Calculated properties

When SrWO4 (I41/a) is measured, the formation enthalpy is -1639 kJ/mol, or -2.832 eV/atom (298 K, Barin's thermochemical tables). According to r2SCAN+rVV10, scheelite SrWO4 (space group I41/a) has an enthalpy of formation of -2.92 eV/atom.
When TiB2 (P6/mmm) is measured, the bulk modulus is 260 GPa (powder, high-pressure X-ray diffraction). At the r²SCAN level, AlB2-type TiB2 (space group P6/mmm) shows a B<sub>0</sub> of 261 GPa.
According to the study of a defect (r2SCAN, against HSE06's band edges), a H<sub>i</sub> center in magnesium zirconate (space group R3c) has a defect formation energy at mid-gap under the most favorable growth conditions of 0.94 eV.
According to r2SCANh, NiIn<sub>8</sub>As<sub>7</sub>S<sub>32</sub> (space group C2) (remark: the magnetic order is undecided) has a net magnetic moment μ of 0.02 Bohr magnetons per atom.
At the PBEsol level, the (102) surface of Fe3AlSi2 (space group P4/mmm) (no spin) shows a specific surface energy of 2.81 J m-2.
At the HSE06+D3 level, Ge2As2Te5 (space group P-3m1) shows a net magnetic moment μ of 0.00 Bohr magnetons per atom.
According to r²SCAN, Ca<sub>2</sub>Pd<sub>4</sub>As<sub>3</sub>(107) (space group I-4m2) has a specific surface energy of 0.90 J m-2.
At the r2SCAN+rVV10 level, CsNaSe (space group P4/nmm) shows a net magnetic moment μ of 0.00 Bohr magnetons per atom.
At the r²SCAN level, the (101) surface of VMnB3 (space group Cmcm) shows a work function of 4.71 eV.
At the r²SCAN level, CsRu<sub>2</sub>As<sub>2</sub> (space group I4/mmm) shows an enthalpy of formation of -0.50 eV/atom.
At the r²SCAN level, the (01-12) surface of TaMn3 (space group P3m1) shows a specific surface energy of 2.56 J m-2.
At the r²SCAN level, ZnGaPS (space group R3m) shows a B<sub>0</sub> of 82 GPa.